Simulation summary

K3P11 [R32, #155]; HSE06; calculated smallest direct band-gap energy Eg,dir 2.65 eV
L-Mg2NF; r2SCAN; cell volume per atom 10.9 Å³/atom [expt.: volume = 11.00 Å³/atom (diffraction)]
LiScO2 [Fd-3m, #227]; r2SCAN; enthalpy of formation -3.20 eV/atom
Na5CaSnSb [P-6m2]; r2SCAN+rVV10 with independent particles and r2SCAN+rVV10's gap; high-frequency dielectric constant ε∞ in the independent-particle approximation 11.18; spread in the absorption edge across light polarizations 0.16 eV
K5Sn2Bi2H3 [P3m1]; rev-vdW-DF2; enthalpy of formation -0.26 eV/atom
Hf4InC2S [P-6m2, #187]; r2SCAN; resistivity ρ at 300 K 16.3 μΩ-cm
RbAgBi2O4 [P-3m1, #164]; DD-r2SCANH with spin-orbit coupling; calculated bandgap 1.84 eV
Cu2IBr [P-4m2], temperature: 300, carriers: holes, doping: 19; AMSET in r2SCAN with spin-orbit coupling; p-type carrier mobility at 300 K computed with AMSET 13 cm²/(V s); Seebeck coefficient calculated with AMSET at 300 K and a hole concentration of 10¹⁹ cm⁻³ 364 uV/K; maximum p-type power factor at 300 K from AMSET 14.6 μW/(cm K²)
Dion–Jacobson layered perovskite CsBa2Ta3O10; DD-r2SCANH with spin-orbit coupling; calculated bandgap 4.41 eV
K2SeS4 [C2/m, #12]; r2SCAN+rVV10; cell volume per atom 25.0 Å³/atom
Li2UO4 [Pbam, #55]; r2SCAN; enthalpy of formation -2.90 eV/atom [expt.: Li2UO4 (α, Pnma): formation enthalpy = -463.31 kcal/mol (298 K, solution-reaction calorimetry)]
Hf2NI2 [P-3m1, #164]; a learned potential, which relaxed it where DFT didn't; volume from machine-learning force field relaxation without DFT refinement 21.59 Å³/atom; formation energy from geometry optimization with a machine learning interatomic potential alone -1.128 eV/atom; MLIP hull distance at the MLIP-optimized geometry 209 meV per atom
LuY2Al [P4/mmm, #123]; PBEsol; electrical resistivity of a square nanowire 8 nm wide at 300 K 57.0 μΩ-cm
Li3Ba4Ge3As2 [Pmm2, #25]; PBEsol; enthalpy of formation -0.75 eV/atom
CaIn2P2 [P63/mmc, #194]; r2SCAN; calculated Kane energy at the minimum direct band gap 3.65 eV
LiCoS2 [P-3m1, #164], carriers: holes; PBEsol, with HSE06's band energies; relative contribution of acoustic modes to the resistivity of holes, to the nearest 5% 15 %; hole DOS effective mass from the HSE06 band structure 2.37 mₑ
NbS2ICl [P-1, #2]; HSE06; calculated bandgap 2.31 eV
KLaSn2O6 [Pmn21, #31]; r2SCAN, averaged at 300 K; direction-averaged hole mass 3.11 mₑ
Tl3In2Cl7 [R3, #146]; HSE06; calculated smallest direct band-gap energy Eg,dir 3.43 eV
Cs2PdBi2 [Cmcm, #63]; r2SCAN+rVV10; cell volume per atom 39.9 Å³/atom
RbInTe2 [I4/mcm]; r2SCAN+rVV10; wavenumber of the softest optical phonon 49 cm^-1; highest optical phonon frequency for q → 0 including the nonanalytic term 188 cm^-1
perovskite LaRhO3; HSE06; calculated bandgap 2.14 eV [expt.: band gap = 1.6 eV (perovskite, approximate value)]
LaReH9 [P-6m2]; r2SCAN; largest local moment 0.13 μ_B; μ_0M_s 0.10 T; modulus of the electron spin polarization P(EF) 27 %; energetic preference for ferromagnetism over the lowest-lying alternative ordering 13 meV per magnetic atom
KNa2B3O6 [C2, #5]; r2SCAN; optical dielectric constant 2.36; wavenumber of the softest optical phonon -49 cm^-1; highest optical phonon frequency for q → 0 including the nonanalytic term 1577 cm^-1